Compound, Symmetry, Case, Functional, Remark, Highest zone-center phonon frequency [cm⁻¹], lab value
IrCo₃GeSi₃, "R3, rhombohedral", at 10 GPa, DFT (PBEsol), without LO-TO splitting, 438, -
Fe₄PtNi₃, "Cmmm, orthorhombic", -, EAM (force field), without LO-TO splitting, 290, -
TiCrCN, "R3m, rhombohedral", -, PET-OMat-S (machine-learned potential), not the ground state; without LO-TO splitting, 667, -
GaNbC₂, "P6₃mc, hexagonal", -, DFT (PBEsol), without LO-TO splitting, 776, -
ordered Mg₁.₅Cd₁.₅P₂, "P-42m, tetragonal", -, DFT (PBEsol), without LO-TO splitting, 346, -
Sn₃PtS₈, "R-3m, rhombohedral", -, PET-MAD-S 1.6 (machine-learned potential), without LO-TO splitting, 329, -
In3Al2GaN6, P31m, -, PET-OMat-S (machine-learned potential), without LO-TO splitting, 684, -
sodium bromide, "Fm-3m, cubic", on the lattice of NaCl, DFT (PBEsol), without LO-TO splitting, 202, "unstrained NaBr (NaCl type, Fm-3m): zone-centre TO phonon 137 cm⁻¹ (infrared absorption)"
bismuth telluride, -, "sheet, +2% biaxial strain in its plane", PET-OMat-S+D3(BJ) (machine-learned potential), without LO-TO splitting, 138, -
ordered Sc₀.₅In₀.₅N, "R-3m, rhombohedral", -1% biaxial strain in the (0001) plane, MACE-MPA-0 (machine-learned potential), without LO-TO splitting, 564, -
NiSi2, Fm-3m, +0.75% shear strain between [001] and [110], SevenNet-l3i5 (machine-learned potential), without LO-TO splitting, 275, -
ordered Ge₀.₂₅Si₀.₇₅, "P3m1, trigonal", on the lattice of SnSi3, DFT (r2SCAN), without LO-TO splitting, 438, "Ge0.25Si0.75 (diamond-type random alloy, Fd-3m): highest zone-centre phonon 502 cm⁻¹ (film, 300 K, Raman scattering)"
CaInAs, "P6₃/mmc, hexagonal", -, MACE-MPA-0 (machine-learned potential), without LO-TO splitting, 194, -
W₃Ta₅, "P2/m, monoclinic", -, EAM (force field), without LO-TO splitting, 193, -
rock-salt InAs, Fm-3m, -0.8% biaxial strain in the (111) plane, DFT (PBEsol), without LO-TO splitting, 127, "unstrained InAs (zinc blende, F-43m): highest zone-centre phonon 217.3 cm⁻¹ (300 K, Raman)"
CsCl-type ruthenium monosilicide, -, at 6 GPa, DFT (PBE), without LO-TO splitting, 244, -